[r2SCAN meta-GGA] WCu2Li2S4 (#121) (remark: doubtful: it includes the strain energy of another functional's geometry): formation enthalpy = -0.55 eV per atom
[PBE+D3(BJ)] gray As (#166), under a pressure of 2 GPa, starting symmetry C2/m: enthalpy difference with respect to the Cmce structure = -56.77 meV/atom
[DFT (PBEsol)] SrNbO3 (P4/mbm), -0.8% uniaxial strain along [001]: electronic DOS in a window of about ±0.2 eV centered on the Fermi energy = 0.242 states/eV per atom
[HSE06 hybrid DFT] PbCu2GeS4 (#82), -1.2% isotropic strain within the (001) plane: calculated E_g (direct) = 2.076 eV; vs experimental value: unstrained PbCu2GeS4 (P31): smallest direct gap 1.78 eV (powder, diffuse reflectance)
[BLYP] Y2GeSiO7 (#6) (remark: doubtful: it includes the strain energy of another functional's geometry): formation enthalpy = -2.98 eV per atom
[DFT (PBEsol)] Sn4S5Se3 (Cm), -2.4% uniaxial strain along [010]: atomic volume = 23.9 Å3/atom
[DFT (PBE)] PbRu2SnO6 (P4/mmm) (remark: doubtful): electronic DOS in a window of about ±0.2 eV centered on the Fermi energy = 0.467 states/eV per atom, maximum atom-resolved spin moment = 0.950 μ_B
[DFT (PBEsol)] Ga2SeS, two-dimensional structure: electron affinity = 3.81 eV
[PET-OMAD-S (machine-learned potential)] Pb8STe7 (#47): G_Hill = 20.77 GPa, modulus of elasticity (Hill average) = 54.44 GPa
[PET-OMAD-S (machine-learned potential)] Li2HOCl (#62), +2.4% isotropic strain within the (001) plane: E_strain = 1.743 meV/atom, mean in-plane normal stress in the tension-positive convention = 0.740 GPa
[DFT (PBEsol)] rutile-type WO2, +1.2% isotropic strain within the (001) plane: relative change in the (001) interplanar spacing = -0.675 %
[GLLB-SC] HfLi8O6 (#148): reciprocal of the direction-averaged inverse hole effective mass = 1.591 m_e
[HSE06 hybrid DFT] ScSbTe3, sheet (remark: doubtful: the k-points may have missed a band edge, or a crossing of bands): calculated E_g (direct) = 1.613 eV
[DFT (PBEsol)] AlYScN3 (#156) (remark: without LO-TO splitting): highest phonon wavenumber at q = 0 (without LO–TO splitting) = 659 cm⁻¹
[DFT (PBEsol)] C40 VSi2 (P6422): atomic volume = 12.5 Å3/atom; vs experimental value: volume 12.82 Å³/atom (diffraction)
[DFT (PBE)] Ni3PtPd3Fe (#115): net spin moment = 0.77 μB/atom